NiS2O6F2 in P-3, at 300 K; r2SCAN+U+rVV10; κ$_{lat}$ 3.2 W m⁻¹ K⁻¹; lattice thermal conductivity without isotope scattering 3.2 W m⁻¹ K⁻¹; lattice thermal conductivity of a polycrystal with 100 nm grains 2.5 W m⁻¹ K⁻¹; lattice contribution to the thermal diffusivity 1.5 mm²/s; specific-heat-weighted anharmonic phonon linewidth in percent of frequency 2.1
Sr$_2$Sb$_2$Te in I4/mmm; r2SCAN+rVV10; visible light transmittance of a 10 nm film 64 %
BaSrZn2O2Se2 in P3m1, Sr vacancy; r2SCAN with HSE06 band edges (remark: further charges may be stable); (4+/-) transition level above the valence band 0.90 eV; (4+/-) transition level below the conduction band 2.23 eV; (-/2-) double acceptor level above the valence band 1.29 eV; (-/2-) double acceptor level below the conduction band 1.84 eV
rhombohedral LaAlO3 in R-3c, interstitial H next to interstitial H; DFT-HSE06 (remark: shallow levels aren't counted); maximum stable defect charge q 2 e; most negative thermodynamically stable charge state -2 e
CoRhTaO6 in P42nm; r2SCAN+U; formation energy per atom -1.9 eV/atom
La$_3$CuGeSe$_7$ in P6$_3$, on the r2SCAN+rVV10 structure; G₀W₀@r2SCAN; calculated E$_{gap}$ 2.4 eV [observed: band gap 2.0 eV (hexagonal, approximate value)]
Ti$_3$O$_3$N$_2$ in Cm; r2SCAN with spin–orbit coupling; Seebeck coefficient along the most conductive principal axis at 900 K without doping -692 μV/K; undoped Seebeck coefficient along the second-best conducting direction at 900 K -225 μV/K; Seebeck coefficient α without doping (third most conductive axis, T = 900 K) 256 μV/K
Ca$_4$SiN$_4$ in P2$_1$/c, point defect $\mathrm{V_{Si}}$, in the growth that favours it most; r2SCAN with HSE06 band edges; defect formation enthalpy with the Fermi energy at midgap 4.13 eV
Y$_3$IrAgAuIn$_3$ in P$\bar{6}$, Au-197 Mossbauer data; DFT-r2SCAN; gold quadrupole splitting Δ 3.41 mm/s; V$_{zz}$(Au) 32.1 ×10²¹ V/m²; η of the EFG at Au 0.00
Mg8Ir2Sn in Immm; DFT-r2SCAN; V$_{zz}$(Ir) -9.82 ×10²¹ V/m²; η of the EFG at Ir 0.26; Ir quadrupolar coupling magnitude 194 MHz; Ir NQR frequency ν$_{NQR}$ (highest line) 97.9 MHz
Sr$_3$Ag$_2$Fe$_2$O$_5$S$_2$ in I4/mmm; r2SCAN with spin–orbit coupling; magnetocrystalline anisotropy energy per unit volume -0.25 MJ/m³; magnetic anisotropy energy (MAE) -0.17 meV per magnetic atom
YAu on Ga$_2$AsSb(001); r2SCAN with HSE06 band edges (remark: this method failed its lab check); n-type Schottky barrier height 0.01 eV; p-type Schottky barrier height 0.40 eV
SrYCuTe2Se in Cmcm, No. 63; GW (G₀W₀@r2SCAN); calculated smallest direct band-gap energy E$_g$,dir 2.04 eV; calculated energy gap including spin-orbit interaction 1.52 eV; calculated minimum vertical band gap in the presence of SOC 1.93 eV
tetragonal LiYF$_4$; optB86b-vdW; aggregate shear modulus 32.4 GPa; isotropic Young's modulus 86.2 GPa; aggregate Poisson's ratio 0.328; C$_{11}$ 122 GPa; C$_{12}$ 54.8 GPa; C$_{13}$ 61.5 GPa [observed: shear modulus 32 GPa, Young's modulus 75 GPa, Poisson's ratio 0.33 (tetragonal), C11 121 GPa (ultrasonic), C12 60.9 GPa (single crystal), C13 52.6 GPa (single crystal)]
FeRh$_5$Zn$_2$ in I4/mmm; r2SCAN with spin–orbit coupling; Fe orbital moment for magnetization along the c axis 0.054 μB; Fe orbital magnetic moment (spin quantization axis along a) 0.056 μB
Ir$_2$MnGa in P4/mmm; r2SCAN with spin–orbit coupling; orbital moment μ$_L$ of Ir for b-axis magnetisation -0.020 μB; orbital moment μ$_L$ of Mn for b-axis magnetisation 0.066 μB; Ir orbital moment for magnetization along the c axis -0.028 μB; Mn orbital moment for magnetization along the c axis 0.066 μB
AgFeV$_2$O$_7$ in P$\bar{1}$; r2SCAN with spin–orbit coupling; m$_{orb}$(Fe) for M ∥ [1 −0.39 0.94] 0.015 μB; m$_{orb}$(Fe) for M ∥ [1 0.59 −0.74] 0.014 μB
millerite (NiS) in R3m; r2SCAN with spin–orbit coupling; Ni orbital moment for magnetization along the c axis 0.028 μB; Ni orbital magnetic moment (spin quantization axis along a) 0.037 μB
KSrF3 in Pmmn, Sr vacancy; DFT-HSE06 (remark: further charges may be stable; By its imaginary polar vibration the perfect crystal would distort at 0 K, and these numbers are for the undistorted form); (0/2-) transition level above the valence band 1.39 eV; (0/2-) transition level below the conduction band 6.84 eV
RaPtAsO$_6$ in P312; DFT-r2SCAN; magnon stiffness 84 meV Å²; magnetic exchange stiffness (A$_{ex}$) 0.25 pJ/m
NiS(11$\bar{2}$0)/MgSiN$_2$(010) interface; r2SCAN+rVV10 (remark: this method failed a lab check: work of separation); ideal work of separation (W$_{sep}$) 1.15 J/m^2
Mg$_2$TiFeRh$_4$ in P4/mmm; r2SCAN with spin–orbit coupling; Fe orbital moment for magnetization along the c axis 0.059 μB; Rh orbital moment for magnetization along the c axis 0.023 μB; Fe orbital magnetic moment (spin quantization axis along a) 0.060 μB; Rh orbital magnetic moment (spin quantization axis along a) 0.022 μB
RbNaLiBi in R3m; r2SCAN+rVV10; Fermi-level density of states g(E$_F$) in the presence of SOC 0.03 per eV per atom
Li$_2$AgRuCl$_8$ in P2/m; r2SCAN shifted to the HSE06 gap; α at 589 nm (direct transitions only) 21 per μm
Mn(CO$_3$)(O$_2$) in P1; r2SCAN+U+rVV10; width of the fully spin-polarized energy window below the VBM 1.07 eV; opposite-spin CBM relative to the overall CBM 2.94 eV
pyrite-type SnO2 in Pa-3, interstitial Sn, in the growth that favours it most; r2SCAN with HSE06 band edges; formation energy in the +3 charge state with the Fermi level at the valence band maximum -2.86 eV; formation energy in the +2 charge state with the Fermi level at the valence band maximum -0.87 eV
SrAuZn2Al in Imm2, 197Au Mössbauer spectrum; DFT-r2SCAN; gold quadrupole splitting Δ 0.93 mm/s; V$_{zz}$(Au) 8.67 ×10²¹ V/m²; η of the EFG at Au 0.23
MnFe6Ga6 in Immm; r2SCAN with spin–orbit coupling; Mn orbital magnetic moment (spin quantization axis along a) 0.020 μB; Mn orbital moment for magnetization along the c axis 0.022 μB
ScInSe2 in R-3m; HSE06 with spin–orbit coupling; thermopower S (undoped, a direction, 300 K) 270 μV/K; thermopower S (undoped, a direction, 600 K) 78 μV/K; thermopower S (undoped, a direction, 900 K) 15 μV/K; intrinsic S$_{cc}$(300 K) 585 μV/K
a-Cu$_{56}$B$_{22}$P$_{22}$; DFT-r2SCAN (remark: a learned potential made the glass); average CN 9.128; average bond length 2.378 Å
Mg$_3$BiSb in P3m1; DFT-r2SCAN (remark: signs depend on the cell's orientation); SHG tensor component d$_{33}$ 3.06 pm/V
InAlP (In content 43.75%)/AlGaAs (Al content 75%) heterojunction grown on Al$_{0.75}$Ga$_{0.25}$As(110); HSE06 with spin–orbit coupling; conduction band offset (Al$_{0.75}$Ga$_{0.25}$As relative to In$_{0.4375}$Al$_{0.5625}$P) 0.113 eV